## rhombohedral dibismuth tritelluride
PBE0 results
computed smallest direct gap: 1.71 eV
experiment: smallest direct gap 0.18 eV

## orthorhombic Ag$_{8}$SiS$_{6}$
PBE+D3 results
remark: it relaxed far from the starting structure
average volume per atom: 19.1 Å3/atom
experiment: volume 19.59 Å³/atom (diffraction)

## hexagonal potassium tetrasilicate (K$_{2}$Si$_{4}$O$_{9}$) (P6$_{3}$/m, #176)
optB88-vdW results
average volume per atom: 12.2 Å3/atom
experiment: volume 12.00 Å³/atom (diffraction)

## α-cuprous thiocyanate
PBE+D3 results
unit-cell parameter a: 6.541 Å
unit-cell parameter b: 10.997 Å
cell parameter along the c axis: 7.085 Å
experiment: a = 6.662, b = 10.994, c = 7.224 Å (diffraction, on the paper's own axes)

## cuprostibite (dicopper antimonide)
DFT-PBEsol results
average volume per atom: 15.8 Å3/atom
experiment: volume 16.28 Å³/atom (diffraction)

## SrTa2O6 (Pnma), on the r2SCAN structure
LC-ωPBE results
computed smallest direct gap: 10.36 eV
experiment: band gap 4.4 eV (orthorhombic)

## rutile iron difluoride
HSEsol results
average volume per atom: 11.8 Å3/atom
experiment: volume 12.17 Å³/atom (diffraction)

## YCrO4 (I41/amd)
HSEsol results
computed smallest direct gap: 2.25 eV

## rhombohedral manganese bismuth telluride (Bi$_{2}$MnTe$_{4}$) (R$\bar{3}$m, #166)
r2SCAN+D4 results
c$_{33}$: 34.1 GPa
c$_{44}$: 15.8 GPa
c$_{66}$: 23.1 GPa

## alunite (KAl$_{3}$(SO$_{4}$)$_{2}$(OH)$_{6}$)
BEEF-vdW results
computed bandgap: 5.67 eV

## Ba2CuTeO6 (C2/m)
optB88-vdW results
average volume per atom: 14.6 Å3/atom
experiment: Ba2CuTeO6 (I4/m): volume 13.50 Å³/atom (diffraction)

## tetragonal stannic fluoride (SnF$_{4}$) (I4/mmm, #139)
RPBE results
remark: it relaxed far from the starting structure
unit-cell parameter a: 4.209 Å
cell parameter along the c axis: 10.880 Å
experiment: a = 4.048, c = 7.93 Å (SnF4 type)